{"compound": "cubic Si5Ge3", "space_group": "P-43m", "method": "GLLB-SC", "electron effective mass m* [m0]": 0.32}
{"compound": "trigonal MoZr2C2N", "space_group": "P3m1", "method": "LDA", "density of states within about 0.2 eV of the Fermi energy [states/eV per atom]": 0.371}
{"compound": "orthorhombic Ba2LaNbO6", "space_group": "Pmm2", "method": "r²SCAN", "remark": "doubtful: it includes the strain energy of another functional's geometry", "formation energy from the elements [eV atom⁻¹]": -3.2}
{"compound": "trigonal Ag3Bi2SbS6", "space_group": "P-3m1", "method": "GGA-PBE", "remark": "doubtful: the gap is so narrow that the bands may be inverted", "electron effective mass m* [m0]": 0.23}
{"compound": "hexagonal boron phosphide", "space_group": "P63/mmc", "method": "SevenNet-l3i5 (machine-learned potential)", "remark": "doubtful: it includes the strain energy of another functional's geometry", "formation energy from the elements [eV atom⁻¹]": -0.1, "experiment": "BP (F-43m): formation enthalpy = -115.5 kJ/mol (298 K, fluorine combustion calorimetry)"}
{"compound": "tetragonal Sr3Zr3In2N2", "space_group": "P-4m2", "method": "r²SCAN", "remark": "doubtful: it includes the strain energy of another functional's geometry", "formation energy from the elements [eV atom⁻¹]": -0.7}
{"compound": "Zr2N2ClBr", "space_group": "Pmm2", "method": "PBE+D3(BJ)", "low-frequency dielectric constant": 17}
{"compound": "tetragonal Pb2SnZrO6", "space_group": "P4/mmm", "method": "rSCAN", "remark": "doubtful", "directionally averaged hole effective mass (harmonic mean) [m0]": 1.645}
{"compound": "bismuth telluride", "system": "nanosheet", "method": "GGA-PBE", "ionisation energy [eV]": 5.5}
{"compound": "monoclinic Sc2In2BN5", "space_group": "Cm", "method": "GGA-PBE", "electron effective mass m* [m0]": 0.25}
{"compound": "trigonal Al4Se3S", "space_group": "P3m1", "method": "PBEsol+D3", "volume per atom [A^3/atom]": 23}
{"compound": "orthorhombic HfZr2TiN4", "space_group": "Pmm2", "system": "biaxial ε∥ = -3%, (001) plane", "method": "MACE-MPA-0 (machine-learned potential)", "volume per atom [A^3/atom]": 11}